First-principles data

VPtPd2Si4 (Pm) by BLYP -> volume 16 A^3/atom
GeSi4C5 (I-4m2), (001)-plane biaxial strain: +2.4% by GGA-PBE -> volume 11 A^3/atom
AuInSn (Amm2), -2% strain applied along the [001] axis by GGA-PBEsol -> volume 24 A^3/atom
TlGaSeTe (P4mm) by r²SCAN -> volume 28 A^3/atom
MoCrNi2 (P4/mmm), (001)-plane biaxial strain: -1.2% by GGA-PBE (remark: doubtful) -> volume 12 A^3/atom
Ag2Ga2Se3Te (P3m1) by LDA -> volume 23 A^3/atom
Al2SiO5 (C2/c) by rigid-ion Morse (force field) -> volume 8 A^3/atom [measured: Al2SiO5 (P-1): volume 9.13 Å³/atom (diffraction)]
fcc W by MACE-MPA-0 (machine-learned potential) -> volume 17 A^3/atom [measured: W (Im-3m): volume 15.85 Å³/atom (298 K, diffraction)]
InGa4Sb5 (R3m) by PET-OMat-S (machine-learned potential) -> volume 31 A^3/atom
MoSeS (C2/m), (100)-plane biaxial strain: +1% by GFN1-xTB (tight binding) (remark: doubtful: it relaxed to a cell whose proportions differ from the given one's by over 8%) -> volume 19 A^3/atom
LiIn3 (Pm-3m) by LDA -> volume 22 A^3/atom
PtPdTi2Ge4 (Pm) by PET-OMat-S (machine-learned potential) -> volume 17 A^3/atom
rock salt SiC by GGA-PBE -> volume 8 A^3/atom [measured: SiC (51-layer polytype, R3m): volume 10.34 Å³/atom (diffraction)]
Y3AlO6 (R-3) by MACE-MPA-0 (machine-learned potential) -> volume 13 A^3/atom
Ag2Se (Fm-3m) by LDA -> volume 20 A^3/atom [measured: Ag2Se (P212121): volume 19.86 Å³/atom (290 K, diffraction)]
Li2CuClBr2 (P3m1) by PET-OMat-S (machine-learned potential) -> volume 19 A^3/atom
Nb2VN3 (C2/m) by GGA-PBEsol -> volume 10 A^3/atom
Si3C2Ge (P3m1) by GGA-PBE -> volume 13 A^3/atom
PbZrO3 (P4mm), (100)-plane biaxial strain: +1.2% by GGA-PBE -> volume 15 A^3/atom [measured: unstrained PbZrO3 (Pbam): volume 14.27 Å³/atom (100 K, diffraction)]
Ba3Ti2SnO9 (Cmmm), P = 10 GPa by LDA -> volume 12 A^3/atom
Ga6PAs5 (P3m1), (10-10)-plane biaxial strain: +2.4% by GFN1-xTB (tight binding) -> volume 25 A^3/atom
wurtzite CdO (P63mc) by MS2 -> volume 16 A^3/atom [measured: CdO (Fm-3m): volume 12.94 Å³/atom (diffraction)]
HfZr3CN3 (R3m), +1% strain applied along the [1-100] axis by GGA-PBEsol -> volume 12 A^3/atom
α-Hf by GGA-PBEsol -> volume 22 A^3/atom [measured: volume 22.35 Å³/atom (diffraction)]
CaB6 (Pm-3m), (110)-plane biaxial strain: +0.8% by rVV10 -> volume 10 A^3/atom [measured: unstrained CaB6 (Pm-3m): volume 10.21 Å³/atom (diffraction)]
BaCaNb2O6 (P4/mmm), (110)-plane biaxial strain: -1.5% by GGA-PBEsol -> volume 13 A^3/atom
Pb2SnSe3 (P-3m1) by RPBE -> volume 31 A^3/atom
CdZnSSe (Pmm2), +1.6% strain applied along the [001] axis by GGA-PBE -> volume 25 A^3/atom
PtCu4 (Immm) by EAM (force field) (remark: doubtful: it relaxed to a cell whose proportions differ from the given one's by over 8%) -> volume 12 A^3/atom
Tl3MnF6 (R-3) by PBE+U -> volume 21 A^3/atom
FeMn3PtNi3 (P-4m2) by GGA-PBE -> volume 13 A^3/atom
InTlS2-III (P63/mmc) by LDA -> volume 23 A^3/atom [measured: volume 23.63 Å³/atom (diffraction)]